Na3Ag3Sb2 (space group R-3m) | r²SCAN | orientationally averaged effective hole mass (harmonic average) 0.289 m₀
tetragonal BeCd$_4$Se$_5$ (space group No. 82) | GGA-PBEsol | orientationally averaged effective hole mass (harmonic average) 0.220 m₀ | VRH shear modulus G 19.98 GPa | isotropic Young's modulus in the Voigt–Reuss–Hill (VRH) scheme 53.61 GPa | elastic tensor component C$_{11}$ 77.48 GPa | elastic tensor component C$_{12}$ 42.11 GPa
monoclinic Na$_5$BiF$_8$ (space group No. 12) | GGA-PBEsol (remark: doubtful: it relaxed to a cell whose proportions differ from the given one's by over 8%) | orientationally averaged effective hole mass (harmonic average) 5.692 m₀ | VRH shear modulus G 11.94 GPa | isotropic Young's modulus in the Voigt–Reuss–Hill (VRH) scheme 31.98 GPa | ν (Hill average) 0.340 | aggregate compressional wave velocity V$_P$ 3.717 km/s
GaScLi2Se4 (space group I-4) | r²SCAN (remark: doubtful) | orientationally averaged effective hole mass (harmonic average) 1.449 m₀
hexagonal Ca$_3$BPO$_3$ (space group No. 194) | LDA (remark: doubtful) | orientationally averaged effective hole mass (harmonic average) 1.363 m₀
trigonal ZrSn$_3$S$_7$Se (space group No. 156) | rVV10 | orientationally averaged effective hole mass (harmonic average) 0.547 m₀ | VRH shear modulus G 21.06 GPa | isotropic Young's modulus in the Voigt–Reuss–Hill (VRH) scheme 53.03 GPa | elastic tensor component C$_{11}$ 116.5 GPa | elastic tensor component C$_{12}$ 31.26 GPa
triclinic Sn$_2$TaSb$_3$O$_{12}$ (space group No. 1) | vdW-DF-cx | orientationally averaged effective hole mass (harmonic average) 1.467 m₀
rhombohedral CsFeF$_6$ (space group No. 166) | rSCAN | orientationally averaged effective hole mass (harmonic average) 6.124 m₀ | max. atomic spin moment m$_s$ 2.514 μB
cubic BaSrInAsO$_6$ (space group No. 216) | r²SCAN (remark: doubtful) | orientationally averaged effective hole mass (harmonic average) 1.132 m₀
triclinic AlPS$_3$Se (space group No. 1) | LDA (remark: doubtful) | orientationally averaged effective hole mass (harmonic average) 0.940 m₀
hexagonal magnesium boronitride (space group No. 176) | WC | orientationally averaged effective hole mass (harmonic average) 1.903 m₀
trigonal In$_2$ZrBr$_6$ (space group No. 164) | r²SCAN+rVV10 | orientationally averaged effective hole mass (harmonic average) 0.882 m₀
cubic TiRhP (space group No. 216) | GGA-PBEsol | orientationally averaged effective hole mass (harmonic average) 0.605 m₀ | VRH shear modulus G 64.21 GPa | isotropic Young's modulus in the Voigt–Reuss–Hill (VRH) scheme 173.0 GPa | elastic tensor component C$_{11}$ 243.4 GPa | elastic tensor component C$_{12}$ 161.8 GPa
Ba2SrO3 (space group Immm) | GGA-PBEsol (remark: doubtful) | orientationally averaged effective hole mass (harmonic average) 0.922 m₀
orthorhombic Ca$_2$CdO$_3$ (space group No. 71) | GGA-PBEsol | orientationally averaged effective hole mass (harmonic average) 1.085 m₀ | VRH shear modulus G 66.09 GPa | isotropic Young's modulus in the Voigt–Reuss–Hill (VRH) scheme 168.2 GPa | ν (Hill average) 0.273 | aggregate compressional wave velocity V$_P$ 6.503 km/s
orthorhombic Li$_3$NbV$_2$Co$_3$Al$_3$ (space group No. 44) | GGA-PBEsol (remark: doubtful: the gap is so narrow that the bands may be inverted) | orientationally averaged effective hole mass (harmonic average) 0.378 m₀
LiZnAs (space group P4/nmm) | N12 | orientationally averaged effective hole mass (harmonic average) 0.262 m₀ | VRH shear modulus G 27.49 GPa | isotropic Young's modulus in the Voigt–Reuss–Hill (VRH) scheme 69.34 GPa | elastic tensor component C$_{11}$ 128.8 GPa | elastic tensor component C$_{12}$ 3.92 GPa
BeCd5Te6 (space group R3) | GGA-PBEsol | orientationally averaged effective hole mass (harmonic average) 0.226 m₀ | VRH shear modulus G 16.09 GPa | isotropic Young's modulus in the Voigt–Reuss–Hill (VRH) scheme 42.85 GPa | elastic tensor component C$_{11}$ 64.42 GPa | elastic tensor component C$_{12}$ 33.21 GPa
orthorhombic Hf$_4$N$_4$AtBr$_3$ (space group No. 42) | rVV10 | orientationally averaged effective hole mass (harmonic average) 0.537 m₀ | VRH shear modulus G 28.42 GPa | isotropic Young's modulus in the Voigt–Reuss–Hill (VRH) scheme 70.06 GPa | maximum phonon frequency at Γ (simulation cell) 758.3 1/cm | alloy formation enthalpy from the Pmmn parent compounds HfNAt and HfNBr 0.153 meV atom⁻¹ | ν (Hill average) 0.233
orthorhombic BeHg$_2$Te$_3$ (space group No. 36) | r²SCAN | orientationally averaged effective hole mass (harmonic average) 0.173 m₀
monoclinic magnesium metasilicate (space group No. 12) | GGA-PBEsol | orientationally averaged effective hole mass (harmonic average) 2.554 m₀ | VRH shear modulus G 83.97 GPa | isotropic Young's modulus in the Voigt–Reuss–Hill (VRH) scheme 208.2 GPa | ν (Hill average) 0.240 | aggregate compressional wave velocity V$_P$ 8.597 km/s; vs observed: MgSiO3 (Pbca): Poisson's ratio 0.215 (295 K, Voigt-Reuss-Hill average of measured elastic constants); MgSiO3 (Pnma): shear modulus 177 GPa (Brillouin scattering); MgSiO3 (perovskite, Pnma): longitudinal speed of sound 10.86 km/s (298 K, ultrasonic); MgSiO3 (phase not stated): Young's modulus 90 GPa (ceramic)
Al4BP5 (space group R3m) | GGA-PBEsol | orientationally averaged effective hole mass (harmonic average) 0.336 m₀
cubic Sr$_2$ScNbO$_6$ (space group No. 225) | N12 (remark: doubtful) | orientationally averaged effective hole mass (harmonic average) 1.350 m₀
Ga4S4TeSe (space group Imm2) | LDA (remark: doubtful) | orientationally averaged effective hole mass (harmonic average) 0.545 m₀